First-principles data

With r2SCAN meta-GGA, we obtain for La3Mg3Ni2Al (P-62m) a magnetic moment of 0.00 μB/atom.
Calculations on GaAs grown at 875 °C and anion share 0.5 with Be and O doping concentrations of 10^19 and 10^17.5 cm⁻³ with VASP (PBEsol with hybrid band edges) yield a base-10 logarithm of the hole concentration per cm³ of 18.99, an acceptor binding energy of 0.0202 eV and a dopant supersaturation of 1.42 eV.
With r2SCAN+rVV10, we obtain for YWTc2 (Fm-3m) a theoretical density of 11.65 g/cm^3, a formation energy ΔEcp relative to the most competing phases of 202 meV/atom, a cohesive energy per atom of 6.43 eV per atom and a DOS at the Fermi level of 0.88 per eV per atom.
Calculations on palmierite-type strontium orthovanadate with r2SCAN+rVV10 yield a cell volume per atom of 13.8 Å3/atom. Experimentally, Sr3V2O8 (R-3m) has a volume of 14.10 Å³/atom (diffraction).
Calculations on ThPd3 (Pm-3m) with r2SCAN meta-GGA yield a theoretical density of 12.36 g/cm^3, a formation energy ΔEcp relative to the most competing phases of 42 meV/atom, a cohesive energy per atom of 5.46 eV per atom and a DOS at the Fermi level of 0.39 per eV per atom.
Calculations on the CHCl2I model with r2SCAN-D4 yield a lattice energy E_latt of 51.8 kJ/mol, a molar volume of 71.6 cm³/mol and a theoretical density of 2.94 g/cm^3.
With r2SCAN meta-GGA, we obtain for Re2C (P63/mmc) a cell volume per atom of 11.5 Å3/atom.
Calculations on CsAlS2 (C2/c) (anion: S) with r2SCAN+rVV10 yield an energy change on hydrolysis to give H2S of -1.03 eV per H₂O.
With r2SCAN meta-GGA, we obtain for Li2InGaS4 (P2_1) a cell volume per atom of 21.4 Å3/atom.
With r2SCAN meta-GGA, we obtain for Si: silicon with 1 B and 1 Sb added, and 4 Si removed, structure cb9e39 an energy referenced to the starting point of -2.15 eV.
Calculations on Ca2P2Se6 (R-3) with r2SCAN+rVV10 yield a magnetic moment of 0.00 μB/atom.
Calculations on Cs2SnO3 (Cmcm) with r2SCAN meta-GGA yield a r2SCAN high-frequency relative permittivity of 3.40.
Calculations on InZrF7 (P42nm) with r2SCAN meta-GGA yield a calculated bandgap energy of 6.33 eV.
With CCSD(T) embedded in MP2, we obtain for PH3 on a Si–Si dimer of Ge(100) a BE of the undissociated molecule of 0.660 eV, a barrier height for hydrogen transfer of 0.511 eV, a binding energy for dissociative adsorption of 2.42 eV and an energy released by dissociation (−ΔE_diss) of 1.76 eV.
Calculations on RePt2 (I4/mmm) with DFT (PBE) yield a ΔHf of -0.14 eV per atom.
Calculations on Au3In/Ag(111) (T = 250 °C, p = 1 Pa) with our DFT code (PBE) (remark: counted from water less hydrogen) yield an energy of oxygen in the adsorbed state of 2.35 eV.
With VASP (PBEsol) with Borisov's relation, we obtain for 60 nm-grained copper with Σ5(310) coincidence site lattice boundaries and an addition of 0.176% niobium an Ea of the host metal in the covered GB of 1.36 eV, a solute remaining in the grains of 0.000 at%, a segregation energy ΔE_seg of -1.38 eV and a base-10 logarithm of the lifetime in hours of 5.12.
Calculations on the (10-1) surface of ZrTa4Si4 (P21) with r2SCAN+rVV10 yield a specific surface energy of 2.47 J/m².
Calculations on Na16W5Mo3O32 (P222) with r2SCAN meta-GGA yield a theoretical density of 4.12 g/cm^3, a formation energy ΔEcp relative to the most competing phases of 43 meV/atom and a cohesive energy per atom of 5.20 eV per atom.
With optB86b-vdW, we obtain for 3R-niobium(IV) sulfide a ΔHf of -1.13 eV per atom. In the lab, NbS2 (phase not stated) shows a formation enthalpy of -356 kJ/mol (298.15 K).
Calculations on 12R-BaFeO3 (R-3m) with r2SCAN+U yield a cell volume per atom of 13.1 Å3/atom. As measured, BaFeO3 (R3m) has a volume of 13.08 Å³/atom (293 K, diffraction).
Calculations on ε-copper(I) antimonide with r2SCAN meta-GGA yield a cell volume per atom of 14.6 Å3/atom.
Calculations on the (010) facet of Pd2B (Pnnm) with r2SCAN+rVV10 yield a specific surface energy of 2.04 J/m².
With r2SCAN meta-GGA, we obtain for Zr2Rh2In (P4/mbm) a theoretical density of 8.95 g/cm^3, a formation energy ΔEcp relative to the most competing phases of 7 meV/atom, a cohesive energy per atom of 5.72 eV per atom and a DOS at the Fermi level of 0.59 per eV per atom.
With HSE06 hybrid DFT, we obtain for Cs3TaSe4 (Pnma) a calculated direct band gap of 3.31 eV.
Calculations on the (111) facet of Zr2ReTc (Fm-3m) with r2SCAN+rVV10 yield a WF of 3.88 eV.
With HSE06 hybrid DFT, we obtain for HfGeN2 (R3m) a calculated direct band gap of 2.61 eV.
Calculations on In2O3: In2O3 with 3 O removed, in charge state +2, structure 6ba295 with our DFT code (PBEsol) yield an energy referenced to the starting point of -0.06 eV.
Calculations on xenotime yttrium(III) phosphate with HSE06 hybrid DFT yield a calculated direct band gap of 8.04 eV. In the lab, it shows an optical gap of 8.55 eV (powder, 7 K, exciton peak in VUV luminescence excitation spectrum).
Calculations on TlOCl (thallium(III) oxychloride) (Pmmn) with r2SCAN+rVV10 yield a magnetic moment of 0.00 μB/atom.
With r2SCAN+rVV10, we obtain for YbC6 (P63/mmc) a ΔHf of -0.08 eV per atom.
Calculations on Sm2Bi4O9 (P2) with HSE06 hybrid DFT (remark: 4f levels left out) yield a calculated direct band gap of 2.14 eV.